Computed values

compound; symmetry; system; theory; remark; result; experiment
AgBS2; I-42d; -; LAK; -; formation energy -0.4 eV/atom; -
Sc4Cu4O4SSe3; P4mm; -; DD-RSH-CAM+SOC; -; calculated smallest direct gap 2.785 eV; -
Li3H2At; I4/mmm; -; PBEsol; -; static dielectric constant 19; -
BaCuAs; P-6m2; -; LDA; -; "elastic constant C44 34.41 GPa; Poisson's ratio (Hill average) 0.251; longitudinal speed of sound in a polycrystal 4.240 km/s; transverse speed of sound in a polycrystal 2.446 km/s; elastic Debye temperature 282.2 K"; -
MgCoGa; I4mm; keeping the MgRuGa lattice; LDA; -; calculated band gap 0.0 eV; -
Ru5Ni; P4/mmm; keeping the Fe5Ni lattice; HSE06; -; lowest optical phonon at the zone centre (negative if imaginary) 106.3 cm⁻¹; -
V2MoMn; F-43m; -; HSE03; without LO-TO splitting; highest zone-center phonon 323 cm-1; -
ZrAuGe2; P4/nmm; -; OFR2; -; calculated band gap 0.0 eV; -
RbAg2AuS2; C2/m; -; MVS; -; calculated band gap 2.1 eV; -
Rh4Ni; Immm; -; HSE06; -; bulk modulus 274 GPa; -
Ga4AlN5; R3m; -; SCAN+rVV10; -; hole mass (harmonic mean over directions) 0.472 m_e; -
NbIrZn; Cmcm; -; LDA; -; volume 15 Å³/atom; -
WCo2Cu; I4/mmm; keeping the WRh2Cu lattice; HSE06; doubtful; lowest optical phonon at the zone centre (negative if imaginary) 134.0 cm⁻¹; -
RbScC2S5O; P1; -; r2SCAN; -; calculated band gap 1.4 eV; -
Ti2Mn2Ru; R-3m; -; r2SCAN; doubtful; lowest optical phonon at the zone centre (negative if imaginary) 166.9 cm⁻¹; -
ScPdCuGe2; I-4m2; -; PBEsol; -; formation energy -0.6 eV/atom; -
ordered Sc0.5In0.5N; Pmmm; -; r2SCAN; -; formation energy -1.1 eV/atom; -
Cu2GaScS4; I-42m; keeping the Cu2GaAlS4 lattice; HSE06; -; calculated smallest direct gap 2.512 eV; -
V2Mo3; Fmmm; -; r²SCAN+rVV10; -; density of states within about 0.4 eV of the Fermi level 0.623 states/eV per atom; -
KCuS; Cmcm; -; r²SCAN+D4; -; volume 21 Å³/atom; -
Cu3Au-type PdAu3; -; -; LDA+SOC; doubtful; "density of states within about 0.2 eV of the Fermi level 0.355 states/eV per atom; mean Fermi velocity 7.603 10⁵ m/s"; -
SrMgGaGe2; I-4m2; -; PET-MAD-S 1.6 (machine-learned potential); -; lowest optical phonon at the zone centre (negative if imaginary) 89.37 cm⁻¹; -
CoMn3B2; Fmm2; -; HSE06; "doubtful; without LO-TO splitting"; highest zone-center phonon 532 cm-1; -
Cs2AgRhCl6; P-3m1; -1% biaxial strain in the (10-10) plane; PBEsol; -; "energy relative to the unstrained cell 0.424 meV/atom; mean in-plane stress, positive in tension -0.236 GPa"; -
lithium gallium telluride; R-3m; -; PET-MAD-S 1.6 (machine-learned potential); without LO-TO splitting; highest zone-center phonon 272 cm-1; LiGaTe2 (I-42d): highest zone-centre phonon = 340 cm⁻¹ (Raman and infrared spectra)
MnP-type palladium monosilicide; -; -3% (001) biaxial strain; r²SCAN+SOC; -; "density of states within about 0.2 eV of the Fermi level 0.276 states/eV per atom; energy relative to the unstrained cell 19.53 meV/atom; mean in-plane stress, positive in tension -7.179 GPa"; -
ZnZr; P4/nmm; -; PBEsol; -; volume 18 Å³/atom; ZnZr (Pm-3m): volume = 18.56 Å³/atom (diffraction)
Al5InAs6; P-31m; -3% uniaxial strain along [1-100], other dimensions held; r2SCAN; -; "density of states within about 0.4 eV of the Fermi level 0.252 states/eV per atom; energy relative to the unstrained cell 7.945 meV/atom; uniaxial stress, positive in tension -4.528 GPa"; -
ordered GeS0.75Se0.25Te; P3m1; -; r²SCAN+rVV10; -; lowest optical phonon at the zone centre (negative if imaginary) -30.38 cm⁻¹; -
RbLaO2; P63/mmc; -; MACE-MPA-0 (machine-learned potential); without LO-TO splitting; highest zone-center phonon 464 cm-1; -
Al2SSe2; C2/m; -; r2SCAN; -; mean distance from the Al site to its 6 nearest neighbours 2.538 Å; -
IrIn6; P4/mmm; -2% (001) biaxial strain; PET-OMAD-S (machine-learned potential); without LO-TO splitting; highest zone-center phonon 173 cm-1; -